First-principles data

MgZn3O4 (space group R-3m), at 4 GPa
functional: DFT (PBEsol)
theoretical band gap: 1.6 eV
measured: MgZn3O4 (alloy, P63mc): band gap 3.83 eV (film, optical absorption)

Ni$_2$Mo$_3$ (space group C2/m, No. 12)
functional: HSE06 hybrid DFT
energy of formation: 0.1 eV per atom

SnLi$_2$F$_6$ (space group P-31m, No. 162)
functional: DFT-LDA
volume: 10 Å³ per atom

Mo2WRu3Ni6 (space group C2/m), -3.6% biaxial strain in the (001) plane
functional: HISS
theoretical band gap: 0.0 eV

CoCN$_2$ (space group P6$_3$/mmc, No. 194)
functional: DFT-LDA
volume: 8 Å³ per atom

IrSi$_2$ (space group Fm-3m, No. 225)
functional: DFT-LDA
energy of formation: -0.6 eV per atom

Al$_2$InBP$_4$ (space group R3m, No. 160), at 4 GPa
functional: sX-LDA
theoretical smallest direct gap: 0.429 eV

GaFeCo$_2$ (space group P4/mmm, No. 123)
functional: PBEsol+DMFT
largest lasting moment of a d shell in the paramagnet: 2.502 μB
largest instantaneous moment of a d shell: 2.723 μB

GaCd$_2$AgSeS$_3$ (space group Cm, No. 8)
functional: DFT (PBEsol)
volume: 24 Å³ per atom

InScCO (space group P6$_3$mc, No. 186)
functional: MACE-MPA-0 (machine-learned potential)
lowest optical phonon at the zone centre (negative if imaginary): 43.19 cm⁻¹

SrIn2I4 (space group C2/m), at 2 GPa
functional: DFT (PBEsol)
theoretical band gap: 1.8 eV

Zn$_5$MgS$_2$Se$_4$ (space group Cm, No. 8)
functional: DFT (PBEsol)
volume: 22 Å³ per atom

La6Pb3O2 (space group I4/mmm)
functional: MACE-MPA-0 (machine-learned potential)
remark: without LO-TO splitting
top optical phonon: 224 cm⁻¹

HgPb$_4$STe$_4$ (space group R3m, No. 160)
functional: PET-OMAD-S (machine-learned potential)
volume: 40 Å³ per atom

Al$_3$InN$_2$As$_2$ (space group P3m1, No. 156)
functional: PBE0
theoretical band gap: 0.4 eV

Ga$_5$PdSc (space group P4/mmm, No. 123)
functional: DFT (PBEsol)
density of states within about 0.2 eV of the Fermi level: 0.338 states/eV per atom
shear modulus (Hill average): 37.83 GPa
Young's modulus (Hill average): 99.99 GPa
elastic constant C11: 163.2 GPa
elastic constant C12: 33.68 GPa
elastic constant C13: 72.93 GPa